Computed values

Crystal, Space group, System, Functional, Remark, Result, observed
SnPd2Li, Fm-3m, -, PET-OMat-S (machine-learned potential), -, formation energy from the elements -0.66 eV/atom, -
Ag3Na3K2Se4, Cm, -, DFT (PBE), -, calculated band gap 0.95 eV, -
gamma-aluminum hydride, -, "(010)-oriented surface, 11.0 Å film", HSE06@PBE, -, calculated band gap 3.97 eV, "bulk AlH3 (R-3c): optical gap 3.72 eV (powder, UV-vis diffuse reflectance absorption edge)"
SnGeS2, P21/m, "sheet, 1 layer", DFT-LDA, -, E_vac − E_CBM 4.14 eV, -
lanthanum lutetium oxide, -, "(11-20) surface slab, about 8 Å thick (on the ordered crystal's own axes), with Y for the outermost La", SCAN, -, E_vac − E_CBM 1.54 eV, -
Ni2Co3Gd, Cmmm, -, MACE-MPA-0 (machine-learned potential), not the ground state; doubtful: the cell and its end members may not have kept one structure, excess enthalpy over a mechanical mixture of P6/mmm GdNi5 and P6/mmm GdCo5 27.14 meV per atom, -
ordered Mg0.5Zn0.5O, P4/mmm, "(110)-oriented surface, 12.6 Å film", HSE06@PBE, -, E_vac − E_CBM 2.57 eV, -
lithium, P-3m1, "substitutional Sc, 1 in 72", DFT (r2SCAN), -, DOS near EF (about ±0.4 eV) 0.460 states/eV per atom, -
ordered GeS0.5Se0.5, Pmc21, "2D form, 3 layers", rVV10, doubtful, IP 4.68 eV, "GeS0.5Se0.5 (alloy, Pnma): ionisation energy 5.6 eV (XPS)"
ordered Hf0.25Ti0.75O2, C222, "Nb-for-Ti substitution (site 1 of 2), 1 in 9", DFT (PBEsol), -, energy of substitution 1.48 eV, -
Ge3Si, Cm, "neutral Si vacancy (site 3 of 3), 36-atom cell, Si-rich", r2SCAN+rVV10, doubtful: it includes the strain energy of another functional's geometry, E_f 3.34 eV, -
CdPt6Li, P4/mmm, -, DFT (PBEsol), -, cell parameter a 3.904 angstrom; lattice parameter c 7.813 angstrom, -
ordered InSb0.5As0.5, P-4m2, "(100)-oriented surface, 20.4 Å film", r2SCAN+D3(BJ), -, calculated band gap 0.36 eV, "InSb0.5As0.5 (alloy, zinc blende, F-43m): band gap 0.11 eV (film, 5 K, magneto-infrared transmission)"
K2TaNbO6, Fm-3m, -, PET-MAD-S 1.6 (machine-learned potential), -, V/N 12.8 Å³/atom, -
Sn3Si4Ge7, I-4m2, "neutral Ge-on-Si antisite defect (site 2 of 2), 28-atom cell, from the pure elements", SevenNet-l3i5 (machine-learned potential), -, E_f -0.14 eV, -
TaSiC2, R3m, -, DFT (PBEsol), doubtful: it includes the strain energy of another functional's geometry, formation energy from the elements 0.11 eV/atom, -